First-principles data

With a learned potential, on slabs that it relaxed and DFT didn't, we obtain for zinc-blende InP (face: (3 2 0)) a mean surface energy of the equilibrium shape, from slabs that a learned potential relaxed and DFT didn't of 0.89 J/m², a share of the equilibrium shape on its main form of face, from slabs that a learned potential relaxed and DFT didn't of 94 %, a flatness of the equilibrium shape, from slabs that a learned potential relaxed and DFT didn't of 1, an elongation of the equilibrium shape, from slabs that a learned potential relaxed and DFT didn't of 1, a sphericity of the equilibrium shape, from slabs that a learned potential relaxed and DFT didn't of 0.92 and a share of the equilibrium shape on {320}, from slabs that a learned potential relaxed and DFT didn't of 0.00 %.
Calculations on LiY12Co6 (No. 204) with DFT (r2SCAN) yield a volume of 25 Å³/atom.
Calculations on wurtzite-derived Zn2SbN3 (No. 36) with HSE06+D3 yield a theoretical band gap of 1.7 eV. Measurements on Zn2SbN3 (alloy, P63mc) find a band gap of 1.55 eV (film, 4.25 K, near-band-edge photoluminescence).
With r2SCAN+rVV10, we obtain for the (0001) surface of GdB (No. 166) a work function of 3.7 eV.